Simulation summary

Within r2SCAN+rVV10, chalcopyrite ZnSnAs2 (space group I-42d, tetragonal) is found to have a cell volume per atom of 25.0 Å³ per atom. As measured, it has a volume of 25.04 Å³/atom (diffraction). A (001) slab of Sr4Zr3O10 (space group Pbca, orthorhombic) was studied in r2SCAN, where its surface energy equals 0.78 J m⁻². Within the study of a defect (r2SCAN, against HSE06's band edges), interstitial Sr in Ca2MgO3 (space group P-3m1) is found to have an energy of formation of the defect with the Fermi energy at the gap centre, in the growth limit that favours it of 4.87 eV and an interstitial formation energy at mid-gap (elemental reference) of 4.75 eV. cubic Y2O3 (space group Ia-3) was studied in r2SCAN+rVV10, where its elongation of the crystal's equilibrium form equals 1, its flatness of the equilibrium crystal habit equals 1, its average surface energy of the equilibrium crystal shape equals 1.23 J m⁻² and its energy of formation for a particle 5 nanometres in size equals -3.760 eV per atom. In the lab, Y2O3 (Ia-3) shows a mean surface energy of 1.66 J/m² (cubic, surface enthalpy).